First-principles data

MACE-MPA-0+D3(BJ) (machine-learned potential) predicts that the (010) surface of rubidium potassium copper oxide (RbKCu2O4) (space group Amm2) (film 7.0 angstroms in thickness) has a surface energy of 0.42 J/m².
PET-MAD-S 1.6 (machine-learned potential) predicts that indium on the silicon site (10-fold site) in PdCuSi2Ge2 (space group R3m) (substituted fraction x = 1/8) has a substitution energy of -0.57 eV.
PBE+D3(BJ) predicts that indium aluminum gallium antimonide (In2AlGaSb4) (space group I-4) has a bulk modulus of 47 GPa.
GGA-PBE gives neutral cobalt on the germanium site in Co4GeSi3 (space group R3) (32-atom host supercell) a net spin moment of the cell of 4.96 μB and a largest spin moment on one atom of 1.786 μB.
LDA predicts that Ge2SSe (space group Cm) has a theoretical band gap of 0.25 eV. Measurements on Ge2SSe (alloy, Pnma) find a band gap of 1.28 eV (optical absorption).
GGA-PBE predicts that Sr substituting for Ba in Ba3W2O9 (space group R-3c) (1 in 6) (remark: doubtful: it includes the strain energy of another functional's geometry) has a substitution energy of 0.29 eV.
LDA predicts that Ge2SbGaTe5 (space group P3m1) has a density of states within about 0.4 eV of the Fermi level of 0.400 states/eV per atom.
WC gives yttrium niobium oxide (YNbO4) (space group P2/c) (remark: doubtful: it includes the strain energy of another functional's geometry) a formation energy of -3.29 eV per atom.
PW91 predicts that the (010) surface of In6P3Sb2As (space group Cm) (film 13.0 angstroms in thickness) (remark: doubtful: it includes the strain energy of another functional's geometry) has a surface energy of 0.40 J/m².
LDA gives a neutral missing antimony atom (site 1 of 6) in indium gallium antimonide (InGaSb2) (space group P3m1) (36-atom supercell, elemental reference states) (remark: doubtful) a formation energy of 2.28 eV.
SCAN gives a neutral missing phosphorus atom (site 1 of 2) in MgSiP2O8 (space group Amm2) (24-atom supercell, elemental reference states) (remark: doubtful: it includes the strain energy of another functional's geometry) a formation energy of 9.99 eV.
SCAN gives a neutral Se-on-S antisite in a sheet of B6C3SeS2 (36-atom cell) (remark: doubtful) an ionization energy of 4.71 eV.